Calculated properties

According to PET-MAD-S 1.6 (machine-learned potential), Bi2O2S (bismuth oxysulfide) in #58 (ε_[001] = +1%, uniaxial) has a softest optical mode frequency at q = 0 (negative if unstable) of 13.49 1/cm. According to DFT (PBEsol), ordered Ge0.5Si0.5O2 in #109 (ε_[110] = -2%, uniaxial) has a softest optical mode frequency at q = 0 (negative if unstable) of 187.2 1/cm, a directionally averaged lattice thermal conductivity κ_L at room temperature of 31.81 W/(m·K), a lattice thermal conductivity perpendicular to the c axis at room temperature of 28.28 W/(m·K), a lattice thermal conductivity κ_L along c at room temperature of 38.85 W/(m·K) and an orientation-averaged phonon thermal conductivity at room temperature for isotopically pure material of 33.05 W/(m·K). At the SevenNet-l3i5 (machine-learned potential) level, ordered Zn0.5Cd0.5S in #115 shows a mixing enthalpy with respect to F-43m ZnS and F-43m CdS of 14.24 meV/atom. At the r2SCANh+SOC level, paraelectric barium monoaluminate shows a theoretical bandgap energy of 5.35 eV. As measured, BaAl2O4 (P63) has an optical gap of 6.5 eV (roughly, at 10 K, by ultraviolet excitation spectroscopy, on a powder). According to MS1, ZrTiGe in #129 has an electronic density of states near the Fermi level (within about 0.4 eV) of 0.796 states/eV per atom. According to HSE06 hybrid DFT, Zr2TiPt3GeSi2 in #44 has an atomic volume of 18.3 Å³ per atom. At the r2SCAN meta-GGA level, TiTaW2 in #216 shows a dimensionless electron–phonon coupling λ_el-ph of 0.601 and a conduction-electron mean free path at room temperature of 4.636 nm. According to SevenNet-0 (machine-learned potential), Hf5Pd3 in #123 has a ΔH_f of -0.56 eV/atom. At the DFT (PBEsol) level, ordered CaCuAs0.5Sb0.5 in #187 (-1.2% isotropic strain within the (10-10) plane) shows a softest optical mode frequency at q = 0 (negative if unstable) of 45.44 1/cm. According to r2SCAN meta-GGA, Ti4Ga3Si5 in #8 has an electronic density of states near the Fermi level (within about 0.4 eV) of 0.415 states/eV per atom. At the BLYP level, TiS (titanium(II) sulfide) in #109 shows a softest optical mode frequency at q = 0 (negative if unstable) of 185.5 1/cm. At the r2SCAN meta-GGA level, NaBaCaAgBr6 in #146 shows an atomic volume of 32.8 Å³ per atom. According to AM05, MnRuAuAl in F-43m has a ΔH_f of -0.17 eV/atom. At the r2SCAN meta-GGA level, TiNb3 in #225 (same cell size and shape as TiW3) shows an electronic density of states near the Fermi level (within about 0.2 eV) of 1.576 states/eV per atom and an average Fermi velocity of 4.609 10⁵ m/s. According to r2SCAN meta-GGA, CsGaS2-mC16 has a calculated density of 3.507 g/cm^3, an average nearest-neighbor distance ⟨d_NN⟩ of 2.639 Å, a lattice parameter a of 7.501 Å, a lattice parameter b of 12.34 Å, a c of 5.924 Å and a β (conventional cell) of 112.9 °. Measurements on it find a = 10.572, b = 10.571, c = 16.085 Å (monoclinic TlGaSe2 type, layered, single crystal, 293 K, single-crystal XRD, on the paper's own axes). At the r2SCAN meta-GGA level, VCu2 in #63 shows an atomic volume of 12.1 Å³ per atom.